With r2SCAN+rVV10, we obtain for CsCu$_2$VBr$_8$ (space group #12) an E$_{form}$ of -0.87 eV/atom.

With r²SCAN, we obtain for Rh3SbTe (space group Pmc21) a resistivity–mean free path product along the worst axis of 44.1 ×10⁻¹⁶ Ω m².

Calculations on monoclinic CsScGeS₃ (space group P2₁/m) with r2SCAN+rVV10 yield an E$_{form}$ of -1.49 eV/atom.

With r²SCAN, we obtain for Ag3F4 (space group P63/m) (remark: metallic, and in good metals electrons carry most of the heat) a Pugh's ductility index (B/G) of 10.8, a longitudinal speed of sound of 3.48 km s⁻¹, a transverse sound velocity of 1.00 km s⁻¹, a mean acoustic wave velocity of 1.14 km s⁻¹, a characteristic Debye temperature Θ of 137 K and a minimum lattice contribution to the thermal conductivity of 0.49 W/(m K).

Calculations on PdAgAuBi (space group #216) with r²SCAN yield a volume per atom of 19.4 A^3/atom.

Calculations on NaVO(AsO$_4$) (space group #14) with r2SCAN+U yield a calculated dE_g^dir/d ln V of 3.17 eV, a log-log slope of magnetic moment versus volume of 0.28 and a hydrostatic bulk modulus of 83.9 GPa.

With r2SCAN+U, we obtain for Sr$_3$NiIrO$_6$ (space group #167) a local magnetic moment on Ni of 1.66 μB and a local magnetic moment on Ir of -0.45 μB. Measurements on it find an ordered moment of 1.5 μB (rhombohedral chain structure (K4CdCl6-type), for Ni, 2 K, neutron powder diffraction) and an ordered moment of 0.5 μB (rhombohedral chain structure (K4CdCl6-type), for Ir, 2 K, neutron powder diffraction).

Calculations on Ba$_3$CrPu$_2$O$_9$ (space group #164) with r2SCAN shifted to the HSE06 gap yield a refractive index extrapolated to infinite wavelength of 2.31, an optical permittivity ε$_{opt}$ of 5.33, a refractive index n (λ = 589 nm) of 2.44, an optical anisotropy Δn in the long-wavelength limit of 0.108, a Δn at 589 nm of 0.612 and a lowest photon energy with direct absorption coefficient α$_{dir}$ ≥ 1 μm⁻¹ of 1.83 eV.